We ran WC on SnO₂ in Fd3̄m and found that its calculated lowest direct bandgap is 1.335 eV. Experiment gives SnO2 (tetragonal, P42/mnm) a band gap of 3.6 eV.

We ran r2SCAN meta-GGA on Na2Ti3Cl8 in R3m and found that its calculated lowest direct bandgap is 0.641 eV.

When SnO in Pmn2₁ (at 1 GPa) is calculated with HSE06 hybrid DFT, the calculated lowest direct bandgap is 2.672 eV. As measured, SnO (P4/nmm) at ambient pressure has a smallest direct gap of 2.5 eV.

When a sheet of InSb3Se2Te4 is calculated with HSE06 hybrid DFT, the calculated lowest direct bandgap is 1.397 eV.

We ran GW (G₀W₀@PBE) on CuAu-ordered GaAlN₂ (-1% biaxial strain in the (001) plane) and found that its calculated lowest direct bandgap is 4.160 eV.

We ran r2SCAN meta-GGA on Na₄LiF₅ in I4/mmm (+1% biaxial strain in the (001) plane) and found that its calculated lowest direct bandgap is 7.234 eV.

When Mg₂Hg₂TeSe₃ in R3m is calculated with PBE0, the calculated lowest direct bandgap is 1.475 eV.

When PbHfO2S in P4/mmm (at 3 GPa) is calculated with HSE06@PBE, the calculated lowest direct bandgap is 2.093 eV.

We ran PBEsol+D3(BJ) on Al₂AsSb in R3m (+1% biaxial strain in the (11-20) plane) and found that its calculated lowest direct bandgap is 0.465 eV.

When In5Ga3Te8 in C2 is calculated with HSE06 hybrid DFT (remark: doubtful: the cell may not be fully relaxed), the calculated lowest direct bandgap is 0.899 eV.

When InGa₃SeS₃ in P3m1 is calculated with optB88-vdW, the calculated lowest direct bandgap is 0.809 eV.

We ran HSE06@PBE on AlBN₂ in Cm and found that its calculated lowest direct bandgap is 3.682 eV.

When wurtzite BeS in P63mc (at 10 GPa) is calculated with DFT (PBE), the calculated lowest direct bandgap is 5.162 eV.

When GeO₂ in C222₁ (-2% biaxial strain in the (001) plane) is calculated with HSE06@PBE, the calculated lowest direct bandgap is 5.445 eV. Experimentally, unstrained GeO2 (rutile, P42/mnm) has a band gap of 4.6 eV (single crystal, spectroscopic ellipsometry).

We ran PBE0 on Sc3In2N5 in I4/mmm (-2% biaxial strain in the (001) plane) and found that its calculated lowest direct bandgap is 2.078 eV.

When LuGaO₃ in Cm is calculated with HSE06@PBE, the calculated lowest direct bandgap is 4.695 eV.

We ran DFT (PBEsol) on natrite (Na₂CO₃) and found that its calculated lowest direct bandgap is 3.796 eV.

We ran DFT (PBEsol) on a freestanding sheet of Bi₂Sb₂SeTe₅ (+3% uniaxial strain along a shortest lattice vector) and found that its calculated lowest direct bandgap is 0.805 eV.

When NaAuTe in P63/mmc (+1% uniaxial strain along [0001], other dimensions held) is calculated with B3LYP, the calculated lowest direct bandgap is 0.579 eV.

We ran PBE+D4 on MgZnO2 in P-4m2 and found that its calculated lowest direct bandgap is 1.787 eV. Experimentally, MgZnO2 (alloy, P63mc) has a band gap of 4.5 eV (film).

We ran HSE06 hybrid DFT on BaPbTi₂O₆ in Pmm2 and found that its calculated lowest direct bandgap is 3.465 eV.

We ran optB88-vdW on HfTiZr₂O₈ in P4̄2m (-3% uniaxial strain along [001], other dimensions held) and found that its calculated lowest direct bandgap is 3.380 eV.

When Sn7Si in P3m1 (+0.75% biaxial strain in the (0001) plane) is calculated with PBE0 (remark: doubtful), the calculated lowest direct bandgap is 0.334 eV.

We ran HSE06@PBE on KBiZr₂O₆ in I4̄2m (at 4.5 GPa) and found that its calculated lowest direct bandgap is 3.736 eV.

When Lu3CuS3Te2 in P-62m (+1.5% biaxial strain in the (10-10) plane) is calculated with DFT (PBE), the calculated lowest direct bandgap is 1.591 eV.

When MgCdS₂ in P4/mmm is calculated with DFT (PBEsol) (remark: doubtful: the gap is so narrow that the bands may be crossed or inverted), the calculated lowest direct bandgap is 1.425 eV.

We ran revPBE on MgCd₂S₂Se in P3m1 (-2.4% biaxial strain in the (11-20) plane) and found that its calculated lowest direct bandgap is 1.247 eV.

We ran DFT (PBEsol) on Al₂Se₃ in P6₁ and found that its calculated lowest direct bandgap is 2.410 eV. Measurements on Al2Se3 (defect wurtzite, P63mc) find a band gap of 3.1 eV (300 K).

We ran BLYP on ScTaO₄ in P4̄m2 and found that its calculated lowest direct bandgap is 2.892 eV.

When W₄S₄Se₃Te in Pm is calculated with DFT-LDA, the calculated lowest direct bandgap is 1.203 eV.

When TiSi3C4 in P3m1 is calculated with DFT-LDA, the calculated lowest direct bandgap is 1.046 eV.

When β-InSe (+0.8% biaxial strain in the (0001) plane) is calculated with HSE06@PBE, the calculated lowest direct bandgap is 0.825 eV. Experimentally, unstrained InSe (P63/mmc) has a band gap of 1.28 eV.